First-principles data

Within r²SCAN+rVV10, orthorhombic Ga4As2S3 [Cmc21] is found to have a mean atomic volume of 22.5 A^3/atom.
Within HSE06 hybrid DFT, tetragonal thorium tin oxide Th2SnO5 [P4/nmm] is found to have an enthalpy of formation of -3.31 eV/atom.
Within r2SCAN meta-GGA, monoclinic europium gallium oxide Eu3GaO [P21/m] is found to have a theoretical band gap E_g of 0.00 eV.
YThHfN3 [P3m1] was studied in r2SCAN meta-GGA, where its crystallographic density D_x equals 10.53 g cm⁻³, its energy above the convex hull of competing phases equals 49 meV per atom, its cohesive energy of the solid equals 6.98 eV/atom and its DOS at the Fermi level equals 0.22 per eV per atom.
cubic rubidium sodium cerium fluoride Rb2NaCeF6 [Fm-3m] was studied in r²SCAN+U (remark: the magnetic order is undecided), where its maximum on-site magnetic moment equals 0.93 Bohr magnetons, its μ_0M equals 0.06 T and its E(lowest non-FM order) − E(FM) equals 0.0 meV per magnetic atom.
Pd5AlTe2 [I4/mmm] was studied in r2SCAN meta-GGA, where its modulus of rigidity (G) equals 23 GPa and its modulus of elasticity in tension equals 56 GPa.
tetragonal NiSi5P4 [I-4] was studied in HSE06 hybrid DFT, where its theoretical band gap E_g equals 0.74 eV.
Within r2SCAN meta-GGA, a neutral missing N atom in orthorhombic CuSi2N3 [Cmc21] (nitrogen-rich environment) is found to have a defect formation energy of 3.59 eV.
Hg2Ta2O7 [Fd-3m] was studied in r²SCAN+rVV10, where its bulk modulus equals 181 GPa.
Within r2SCAN meta-GGA, the beta-diniobium nitride(20-21) surface [P-31m] is found to have a surface energy γ of 2.75 J m⁻².
Within DFT (PBEsol), tetragonal titanium molybdenum nitride Ti25Mo5N29 [P4/m] is found to have a crystallographic density D_x of 6.19 g cm⁻³, an energy above the convex hull of competing phases of 32 meV per atom and a DOS at the Fermi level of 0.42 per eV per atom.
rhombohedral calcium zinc lead arsenide CaZnPbAs2 [R-3m] was studied in rev-vdW-DF2, where its mean atomic volume equals 24.9 A^3/atom.
trigonal tantalum mercury carbide Ta2HgC [P-3m1] was studied in DFT (PBEsol), where its crystallographic density D_x equals 15.65 g cm⁻³, its energy above the convex hull of competing phases equals 52 meV per atom and its DOS at the Fermi level equals 0.39 per eV per atom.
HT-clinoenstatite magnesium metasilicate was studied in r2SCAN meta-GGA, where its mean atomic volume equals 10.8 A^3/atom. When MgSiO3 (Pbca) is measured, the volume is 10.39 Å³/atom (diffraction).
Sr2ZrTiS6 [P21/c] was studied in r²SCAN+rVV10, where its enthalpy of formation equals -2.00 eV/atom.
Within r2SCAN meta-GGA, tetragonal Sc6Rh8Pb3 intermetallic [P4/mmm] is found to have an enthalpy of formation of -0.80 eV/atom.
Ga10SbP9 [Cm] was studied in the study of doping limits (r²SCAN+rVV10, against HSE06's band edges), where its VBM-referenced Fermi energy at the hole-doping limit equals -1.10 eV and its n-type doping limit below the conduction band minimum equals 0.20 eV.
BaPt8HgSi8 [P1] was studied in r2SCAN meta-GGA, where its enthalpy of formation equals -0.73 eV/atom.
triclinic SrBi12Sc10ZrO36 [P1] was studied in r2SCAN meta-GGA, where its modulus of rigidity (G) equals 57 GPa and its modulus of elasticity in tension equals 141 GPa.
tetragonal Ge2SiC [I-42d] was studied in HSE06 hybrid DFT, where its mean atomic volume equals 16.1 A^3/atom.
Within r2SCAN meta-GGA, trigonal lithium zirconium nitride Li23Zr12N23 [P31m] is found to have a bulk modulus of 137 GPa.
tetragonal V2Re intermetallic [I4/mmm] was studied in BEEF-vdW, where its enthalpy of formation equals -0.33 eV/atom.
tetragonal Cs10ICl9 [P4/mmm] was studied in r²SCAN+rVV10, where its total magnetic moment per atom equals 0.00 μB per atom.
rhombohedral Cu4Al20TeS31 [R3m] was studied in DD-r²SCANH with spin-orbit coupling, where its theoretical band gap E_g equals 2.68 eV.